Computed values

## MoNiCuAl in Pmmm, -1% biaxial strain in the (001) plane
PBEsol results
DOS within ~0.2 eV of EF: 1.008 states/eV per atom
Fermi-surface average of vF: 2.628 10⁵ m/s
strain-induced change in total energy: 1.806 meV per atom
mean in-plane normal stress in the tension-positive convention: -2.395 GPa

## TiCoGe in P-62m, No. 189, -0.75% biaxial strain parallel to (0001)
PBE results
lattice constant a: 6.130 angstrom
c-axis length: 3.784 angstrom
crystallographic density Dx: 7.258 g cm⁻³
average nearest-neighbor distance ⟨dNN⟩: 2.461 angstrom
shortest bond length from Ge to its first coordination sphere: 2.375 angstrom
longest Ge–neighbour distance in the first coordination sphere: 2.663 angstrom
measured: unstrained TiCoGe (Fe2P type, P-62m): a = 6.222, c = 3.728 Å

## WMn2Sn in Fm-3m, No. 225
LDA results
Fermi-surface average of vF: 2.772 10⁵ m/s

## MoSeTe, isolated sheet, in-plane εxx = εyy = -2.4%
Stillinger-Weber (force field) results
strain-induced change in total energy: 15.15 meV per atom
average in-plane stress (tensile positive): -3.109 N/m

## theta-CuGa2 in P4/mmm, No. 123, +3% biaxial strain parallel to (001)
LDA results
DOS within ~0.2 eV of EF: 0.290 states/eV per atom
mean in-plane normal stress in the tension-positive convention: 4.038 GPa

## δ′-NbN in P63/mmc
r2SCAN results
average volume per atom: 11 A^3/atom
measured: volume 10.55 Å³/atom (diffraction)

## monoclinic GaAlO3 in C2/m, -2% biaxial strain in the (001) plane
AM05 results
me*: 0.32 m_0

## BiAsO4 in P2_1/c, No. 14
PBE+D4 results
average volume per atom: 14 A^3/atom
measured: volume 13.35 Å³/atom (diffraction)